Calculated properties

Task: estimate the HSE06@PBE result for Ge3Cl8 [P2_1/c] (+1.6% [010] uniaxial strain).
Answer: calculated band gap 2.41 eV

Task: estimate the hybrid DFT (HSE06) result for a two-dimensional crystal of molybdenum diselenide (MoSe2).
Answer: calculated band gap 0.00 eV

Task: estimate the DFT-PBEsol result for TaWMoP3 [P3m1].
Answer: calculated band gap 0.00 eV

Task: estimate the DFT (LDA) result for V2W3C2N3 [Pm] (+1.5% biaxial strain in the (001) plane).
Answer: calculated band gap 0.00 eV

Task: estimate the HSE06@PBE result for BaSrZr2O6 [P4/mmm].
Answer: calculated band gap 5.09 eV

Task: estimate the hybrid DFT (HSE06) result for ordered Cd0.25Zn0.75S [Pm] (using the CdZn3Se4 cell parameters).
Answer: calculated band gap 2.48 eV
Experiment gives Cd0.25Zn0.75S (alloy, P63mc) a band gap of 3.2 eV (film, optical absorption).

Task: estimate the HSE06@PBE result for zinc metasilicate (ZnSiO3) [Ibam].
Answer: calculated band gap 5.30 eV

Q: What does DFT-PBE give for CsLaHf2O6 [P4/mmm]?
A: The calculated band gap is 3.25 eV.

Task: estimate the PBE0 result for Li2TaNbO6 [C2/m].
Answer: calculated band gap 6.06 eV

Q: What does PW91 give for wurtzite AlN [P63mc]?
A: The calculated band gap is 4.08 eV.
In experiments on it, the band gap is 6.0 eV (hexagonal).

Q: What does PW91 give for ZrTiO4 [Cm]?
A: The calculated band gap is 2.90 eV.
Measurements on ZrTiO4 (alloy, Pbcn) find a band gap of 3.65 eV (diffuse reflectance at room temperature).

Q: What does HSE06@PBE give for MgGeO2 [Cmc21]?
A: The calculated band gap is 2.77 eV.

Q: What does PBE0 give for rock-salt PbTe [Fm-3m] (+2% biaxial strain in the (001) plane, other dimensions held)?
A: The calculated band gap is 1.78 eV.
When unstrained PbTe (cubic, Fm-3m) is measured, the band gap is 0.31 eV (298 K).

Task: estimate the HSE06@PBE result for Sn4GeSiO8 [P3m1].
Answer: calculated band gap 2.14 eV

Q: What does DFT (LDA) give for SnZnO2 [R-3m]?
A: The calculated band gap is 0.00 eV.

Task: estimate the DFT-PBE result for SiGe7 [Cm] (at 1 GPa).
Answer: calculated band gap 0.00 eV